Task: estimate the MACE-MPA-0 (machine-learned potential) result for a neutral O vacancy (3-fold site) in Ba2LaZrO6 (space group C2/m) (30-atom cell, from the pure elements).
Answer: formation enthalpy -0.6 eV

Q: What does r²SCAN+SOC give for a neutral palladium vacancy in AuPd2La5 (space group I4/mcm, tetragonal) (pure-element reservoirs, 32-atom supercell) (remark: doubtful: it includes the strain energy of another functional's geometry)?
A: The formation enthalpy is 2.2 eV.

Task: estimate the DFT-HSE06 result for the (110) Ga2IrSc surface (space group Cmcm, orthorhombic) (3.8 Å thick) (remark: doubtful).
Answer: N(E) within ~0.2 eV of E_F 0.356 states/eV per atom

Task: estimate the PBE0-1/3 result for a calcium atom occupying a cadmium lattice site in chalcopyrite CdGeAs2 (1 out of 10).
Answer: theoretical largest gap near E_F 1.603 eV and theoretical E_LUMO − E_HOMO 1.603 eV
As measured, undoped CdGeAs2 (I-42d) has a band gap of 0.53 eV (0 K).

Q: What does DFT-HSE06 give for the (100) ordered Cd0.5Zn0.5S0.5Se0.5 surface (space group Pmn2_1, orthorhombic) (14.2 Å thick)?
A: The theoretical band gap E_g is 2.6 eV.
In the lab, Cd0.5Zn0.5S0.5Se0.5 (wurtzite, P63mc) shows a band gap of 2.43 eV (film, 300 K, optical transmission).

Task: estimate the DFT-HSE06 result for Rb2Te5 (space group C2/m, monoclinic).
Answer: theoretical smallest direct gap 1.336 eV

Task: estimate the DFT-HSE06 result for ordered In0.5Ga0.375Al0.125P (space group Cm, monoclinic).
Answer: theoretical largest gap near E_F 1.729 eV and theoretical E_LUMO − E_HOMO 1.729 eV

Q: What does r²SCAN+D3(BJ) give for a tellurium atom occupying a selenium lattice site (next to 3 Cd and 3 Mg) in Cd2MgSSe2 (space group P3m1, trigonal) (1 out of 18)?
A: The energy of substitution is 1.0 eV.

Task: estimate the DFT (LDA) result for the (010) In3As2Sb surface (space group Cmc2_1, orthorhombic) (11.4 Å thick) (remark: doubtful: it includes the strain energy of another functional's geometry).
Answer: surface energy σ 0.5 J/m2

Task: estimate the r²SCAN+SOC result for a neutral Nb vacancy (site 4 of 6) in TaNb6C3N4 (space group Cm) (42-atom cell, from the pure elements) (remark: doubtful: it includes the strain energy of another functional's geometry).
Answer: formation enthalpy 4.2 eV

Q: What does DFT-r2SCAN give for the (100) surface of TiCoGeSi (space group Pmn21) (7.6 Å film)?
A: The N(E) within ~0.2 eV of E_F is 0.681 states/eV per atom.

Task: estimate the r²SCAN+D3(BJ)-ATM result for the (100) surface plane of barite (BaSO4) (8.8 Å thick).
Answer: theoretical band gap E_g 5.5 eV